DFT results

| crystal | space group | case | theory | volume [Å³/atom] | measured |
|---|---|---|---|---|---|
| BeP₂O₄F₄ | I2₁3 | - | r2SCAN+rVV10 | 18 | - |
| Ti₂Pt₂In | P4₂/mnm | - | r2SCAN | 17 | - |
| Li₂NiSn | F4̄3m | - | r2SCAN | 14 | - |
| La₃Mn₄Sn₄ | Immm | - | r2SCAN | 25 | - |
| YRh2PtGa2 | Cmmm | - | r2SCAN | 17 | - |
| AlPO₄ | Cm | - | PBE | 19 | AlPO4 (P3121): volume 12.86 Å³/atom (diffraction) |
| Ra₃(O₂)F₄ | C2/m | - | r2SCAN+rVV10 | 20 | - |
| Hg₃AuO₂Br | Cc | - | r2SCAN+rVV10 | 22 | - |
| Ba₂AgBSe₄ | Fddd | - | r2SCAN+rVV10 | 27 | - |
| GdPt2In | P63/mmc | - | r2SCAN | 20 | - |
| BaZnTl | P6₃/mmc | - | r2SCAN | 31 | - |
| KNaIn2Te4 | I-4 | - | r2SCAN+rVV10 | 37 | - |
| VCoB | Pnma | - | PBE | 10 | - |
| Li₃Ru₂ZnP₃ | P4/nmm | - | r2SCAN | 16 | - |
| Mo2Co3Si | P63/mmc | - | r2SCAN | 12 | - |
| Ti₂AlB₆ | R3̄m | - | PBE | 9 | - |
| Li3CaMnN3 | R-3 | - | r2SCAN+rVV10 | 11 | - |
| YScMgZn | F4̄3m | - | PBE | 23 | - |
| YNiPdIn | F-43m | - | r2SCAN | 18 | - |
| Sc₃Fe₄AlGe | I2₁2₁2₁ | - | r2SCAN | 15 | - |
| Rb₃Cu₃Sb₂ | R3̄m | NM calculation | r2SCAN+rVV10 | 30 | - |
| Zr2MnFe3 | R-3m | no spin | r2SCAN | 14 | - |
| Co₂Be₇Si₂ | Pm | - | r2SCAN | 9 | - |
| ordered K₀.₈Na₀.₂AlTe₂ | I4/m | - | HSEsol | 31 | - |
| Th₃Pd₂Ga₅Al₄ | Immm | - | r2SCAN | 20 | - |
| MnFe4CoSi4 | Cm | - | PBE | 11 | - |
| CaGdCrO₄ | Aem2 | - | r2SCAN | 12 | - |
| LaBeZnH₇ | Cm | - | r2SCANh | 9 | - |
| NaBa₂BiH₂ | Pnma | - | r2SCAN | 30 | - |
| Zr3Fe4Ge4 | I4/mmm | - | r2SCAN | 16 | - |
| RbAu₄Ge₄ | I4/m | - | r2SCAN | 23 | - |
| CsRb₂(BF₄)F₂ | Cm | - | r2SCAN | 20 | - |